Computed values

| Compound | Space group | System | Method | Remark | Result | measured |
|---|---|---|---|---|---|---|
| RaGa2H6 (radium gallium hydride) | #160 | - | HSE06+BSE | - | binding energy of the first direct exciton 0.760 eV; energy of the lowest optically active exciton 2.731 eV; n(589 nm) with excitonic effects 2.200 | - |
| O6P2Sr | #162 | - | r2SCAN+D4 | - | lowest zone-center optical phonon frequency (negative if imaginary) 136.8 cm^-1; orientationally averaged electronic relative permittivity εr,∞ 2.989; static refractive index n(0) averaged over directions 1.729; signed birefringence (nε − nω) -0.051 | O6P2Sr (amorphous): refractive index = 1.5614 (at 546 nm) |
| Be3S3Se2Zn2 | #160 | - | PET-OMat-S (machine-learned potential) | - | lowest zone-center optical phonon frequency (negative if imaginary) 46.07 cm^-1 | - |
| Mg2CdZn2S5 (magnesium cadmium zinc sulfide) | #119 | biaxial ε∥ = +1.5%, (001) plane | r²SCAN | - | (001) out-of-plane strain -1.989 % | - |
| Pd9InSb2 (palladium indium antimonide) | #164 | shear strain of +6.75% between the [0001] and [1-100] directions | GGA-PBEsol | - | D(E) averaged from about 0.4 eV below to about 0.4 eV above EF 0.389 states/eV per atom; strain energy per atom 11.23 meV/atom; shear stress σs 3.185 GPa | - |
| Ta2WIr intermetallic | #225 | - | r²SCAN | - | average volume per atom 16.4 Å³/atom | - |
| W2PtPd3 intermetallic | #25 | - | PET-OMAD-S (machine-learned potential) | - | formation energy -0.20 eV atom⁻¹ | - |
| HfZr2TiN4 (hafnium zirconium titanium nitride) | #65 | - | AM05+SOC | - | D(E) averaged from about 0.2 eV below to about 0.2 eV above EF 0.394 states/eV per atom | - |
| TiNbMo3Al intermetallic | #38 | - | r²SCAN | - | volumetric mass density 7.953 g cm⁻³; mean nearest-neighbor separation 2.706 angstrom; a 3.312 angstrom; b lattice parameter 4.354 angstrom; length of lattice vector c 13.19 angstrom; average distance from the Mo site to the atoms in its nearest-neighbour shell 2.886 angstrom | - |
| PdZnF6 (palladium zinc fluoride) | #148 | - | LDA | - | computed minimum direct energy gap 1.723 eV | - |
| Pb2IrRhN2 (lead iridium rhodium nitride) | #47 | - | HISS | - | average volume per atom 18.6 Å³/atom | - |
| YAuGa | P63mc | on the lattice of YAuSi | r²SCAN | - | lowest zone-center optical phonon frequency (negative if imaginary) 68.40 cm^-1 | - |
| Hg3SeTe3Zn | #160 | - | PBE0 | - | computed minimum direct energy gap 0.581 eV | - |
| GeO4Zr | #65 | - | GGA-PBEsol | - | compression modulus 218 GPa | GeO4Zr (I41/a): bulk modulus = 238 GPa |
| ScRh3 intermetallic | #221 | in the unit cell of TaRh3 | GGA-PBEsol | without LO-TO splitting | highest Γ-point phonon frequency 260 cm^-1 | - |
| Ga2Al2P3Sb | R3m | +6.75% shear strain between [0001] and [1-100] | MACE-MPA-0 (machine-learned potential) | - | strain energy per atom 10.87 meV/atom; shear stress σs 2.279 GPa | - |
| NaO3 (sodium oxide) | #4 | - | r²SCAN | - | D(E) averaged from about 0.2 eV below to about 0.2 eV above EF 1.146 states/eV per atom | - |
| Cs3MoNaO8W | #156 | - | RS-DDH | - | computed minimum direct energy gap 7.960 eV | - |
| TaNb2W3 intermetallic | #10 | - | r²SCAN | - | average volume per atom 16.8 Å³/atom | - |
| PdSe2Br2Cl4 | P-1 | at 6 GPa | PET-OMAD-S+D3(BJ) (machine-learned potential) | - | average volume per atom 20.8 Å³/atom | - |
| Mg4Co3PtSb4 (magnesium cobalt platinum antimonide) | #215 | - | HSE06 | - | D(E) averaged from about 0.4 eV below to about 0.4 eV above EF 0.525 states/eV per atom; maximum phonon frequency at Γ (simulation cell) 297.8 cm^-1; E_mix (ref. MgCoSb and MgPtSb, both F-43m) 1.077 meV/atom | - |
| L12 AuNi3 | - | - | MS-B86bl | - | formation energy 0.07 eV atom⁻¹ | - |
| S2TeZn3 | #24 | - | r²SCAN | - | total (electronic + ionic) dielectric constant 16.7 | - |
| Ni2Ge | P63/mmc | +2% biaxial strain in the (0001) plane | MS-PBEl | - | D(E) averaged from about 0.2 eV below to about 0.2 eV above EF 0.605 states/eV per atom; strain energy per atom 14.14 meV/atom; half-trace of the in-plane stress tensor (compression negative) 8.446 GPa | - |
| CaMg3Se4 | Cm | -3.6% uniaxial strain along [010] | HSE06 | - | computed minimum direct energy gap 3.506 eV | - |
| PbMg2ZnSe4 (lead magnesium zinc selenide) | #6 | - | PET-MAD-S 1.6 (machine-learned potential) | - | formation energy -1.01 eV atom⁻¹ | - |
| MgO | P42/mnm | - | PET-OMAD-S (machine-learned potential) | - | Voigt–Reuss–Hill shear modulus 33.87 GPa; isotropic Young's modulus in the Voigt–Reuss–Hill (VRH) scheme 92.00 GPa; elastic stiffness c11 115.6 GPa; elastic stiffness c12 94.69 GPa; elastic stiffness c13 95.92 GPa; elastic stiffness c33 201.8 GPa | MgO (Fm-3m): shear modulus = 131 GPa; MgO (cubic, Fm-3m): Young's modulus = 320 GPa |
| GePd5Sb | #123 | - | MACE-MPA-0 (machine-learned potential) | - | Voigt–Reuss–Hill shear modulus 43.30 GPa; isotropic Young's modulus in the Voigt–Reuss–Hill (VRH) scheme 117.4 GPa; elastic stiffness c11 179.4 GPa; elastic stiffness c12 114.8 GPa; elastic stiffness c13 112.5 GPa; elastic stiffness c33 178.9 GPa | - |
| Rb2NaInBr4 | P2/m | - | HSE06 | - | computed energy band gap 3.62 eV | - |
| Na2SnGeBr6 | R3 | - | LDA | - | computed minimum direct energy gap 1.581 eV | - |
| VMg3Se4 (vanadium magnesium selenide) | #215 | - | PET-OMat-S (machine-learned potential) | without LO-TO splitting | highest Γ-point phonon frequency 305 cm^-1 | - |
| Nb3CuAu2Zn6 intermetallic | #65 | -3.6% [010] uniaxial strain, lateral dimensions fixed | r²SCAN | doubtful | strain energy per atom 12.13 meV/atom | - |